Computed values

When double perovskite CrNbO6Sr2 (FM state) is calculated with hybrid DFT (HSE06), the total magnetic moment per atom is 0.30 μB per atom.

When Rb3NbO8 (I-42m) is calculated with MACE-MPA-0 (machine-learned potential), the enthalpy of formation is -1.54 eV per atom.

When SeSiTi (P4/nmm) is calculated with DFT (r2SCAN) (remark: doubtful: it relaxed to a cell whose proportions differ from the given one's by over 8%), the c44 is 40.75 GPa, the VRH Poisson's ratio is 0.165, the polycrystalline longitudinal sound velocity is 4.978 km/s, the transverse acoustic velocity v_T in polycrystalline form is 3.153 km/s and the Debye temperature (elastic) is 398.2 K.

When Mo6SnGa (P4/mmm) is calculated with PET-MAD-S 1.6 (machine-learned potential), the c44 is 82.54 GPa, the VRH Poisson's ratio is 0.362, the polycrystalline longitudinal sound velocity is 5.288 km/s, the transverse acoustic velocity v_T in polycrystalline form is 2.461 km/s and the Debye temperature (elastic) is 327.8 K.

We ran SevenNet-0 (machine-learned potential) on Ba2O6SbTa (C2/m) and found that its lowest zone-center optical phonon frequency (negative if imaginary) is -135.3 cm^-1.

We ran PET-MAD-S 1.6 (machine-learned potential) on Se10Sn3W2 (C2/m) (remark: doubtful: it includes the strain energy of another functional's geometry) and found that its enthalpy of formation is -0.35 eV per atom.

When Bi2O6Te (Aea2) is calculated with hybrid DFT (HSE06), the theoretical energy gap is 2.76 eV.

When Mo2Pb2Se10V (P-3m1) (fixed Sn2VMo2Se10 cell) is calculated with PBEsol+DMFT, the theoretical energy gap is 0.00 eV.

We ran HISS on ordered Zr1.5Ti1.5Ir (R32) and found that its theoretical energy gap is 0.00 eV.

When ordered Hf0.25Zr0.75O2 (C222) is calculated with LAK, the CBM effective mass is 0.67 m₀.

When AsP2S6Tl (P21) is calculated with PET-MAD-S 1.6 (machine-learned potential), the Voigt–Reuss–Hill shear modulus is 6.22 GPa, the Young's modulus E in the Hill approximation is 16.06 GPa, the VRH Poisson's ratio is 0.291, the polycrystalline longitudinal sound velocity is 2.463 km/s, the transverse acoustic velocity v_T in polycrystalline form is 1.338 km/s and the Debye temperature (elastic) is 151.0 K.

When AlCoRuTa (Pmmm) is calculated with SOGGA, the total magnetic moment per atom is 0.17 μB per atom.

When Ge2Ni2PdRh (P4mm) (under uniaxial strain of -0.75% in the [100] direction) is calculated with DFT-PBEsol, the N(E) within ~0.2 eV of E_F is 0.391 states/eV per atom, the strain energy per atom is 0.227 meV atom⁻¹ and the applied uniaxial stress (σ > 0 for tension) is -0.683 GPa.

We ran hybrid DFT (HSE06) on GeSi4Sn (P-3m1) (remark: doubtful: it includes the strain energy of another functional's geometry) and found that its enthalpy of formation is 0.11 eV per atom.

We ran MACE-MPA-0 (machine-learned potential) on O8Pb4RuTi (Cmmm) and found that its average volume per atom is 14.4 Å3/atom.

We ran HISS on CuGaPd2 (P4/mmm) and found that its average volume per atom is 13.8 Å3/atom.

When Ag2ScAlO4 (R-3m) is calculated with MS-B86bl (remark: doubtful), the hole effective mass (harmonic mean over directions) is 1.083 m₀.

We ran DFT (r2SCAN) on CoNiPd2Sb8 (P-1) ((001)-plane biaxial strain: -0.75%) and found that its a-axis lattice constant is 6.299 Å, its b is 6.356 Å, its lattice parameter c is 6.440 Å, its ρ is 8.404 g/cc, its avg. NN distance r_NN is 2.558 Å and its minimum distance from Sb to its nearest neighbors is 2.507 Å.

When AgTl5 (I4/mcm) is calculated with hybrid DFT (HSE06), the theoretical energy gap is 0.00 eV.

When Cu3InSe6 (Cmmm) is calculated with MACE-MPA-0 (machine-learned potential), the bulk modulus B is 60 GPa.

When ordered Ge0.5Sn0.5Ta2C2 (I-4) is calculated with PET-OMat-S (machine-learned potential), the bulk modulus B is 126 GPa.

In experiments on unstrained Ge2Ti (Fddd), the band gap is 0 eV (metallic, no gap). When Ge2Ti (I4/mmm) (fixed WGe2 cell) is calculated with WC, the theoretical energy gap is 0.00 eV.

We ran PET-OMat-S (machine-learned potential) on AlFeMn6O2 (Fm-3m) and found that its lowest zone-center optical phonon frequency (negative if imaginary) is 47.45 cm^-1.

We ran PET-MAD-S 1.6 (machine-learned potential) on Co6NiTi5 (Immm) (pressurized to 3 GPa) and found that its average volume per atom is 12.1 Å3/atom.

We ran HSE12s on FeLa2Sn (Pnma) and found that its N(E) within ~0.4 eV of E_F is 0.608 states/eV per atom.

We ran DFT (LDA) on AsCdNaO4 (I-4) and found that its CBM effective mass is 0.43 m₀.

Measurements on WN (P-6m2) find a bulk modulus of 383 GPa. When delta-WN (P-6m2) is calculated with DFT-PBEsol, the bulk modulus B is 408 GPa.

When Nb4Ta3W2 (P-3m1) (fixed Nb4W2Mo3 cell) is calculated with BEEF-vdW (remark: doubtful), the N(E) within ~0.2 eV of E_F is 0.999 states/eV per atom.

We ran rev-vdW-DF2 on AsCoO4 (C2/m) and found that its bulk modulus B is 79 GPa.

When S5TeTiW2 (Cm) ((001)-plane biaxial strain: +1%) is calculated with rev-vdW-DF2, the strain energy per atom is 1.295 meV atom⁻¹ and the mean in-plane normal stress in the tension-positive convention is 1.012 GPa.

We ran DFT (r2SCAN) on Ba2BiTaO6 (R-3) (-0.8% uniaxial strain along [11-20]) (remark: doubtful: the cells may differ in a second way, such as a distortion that only some of them made, so their differences needn't come from the stated change) and found that its hole effective mass (harmonic mean over directions) is 0.418 m₀.

When CoGa3Sc4 (Pmm2) is calculated with DFT-PBEsol, the average volume per atom is 18.1 Å3/atom.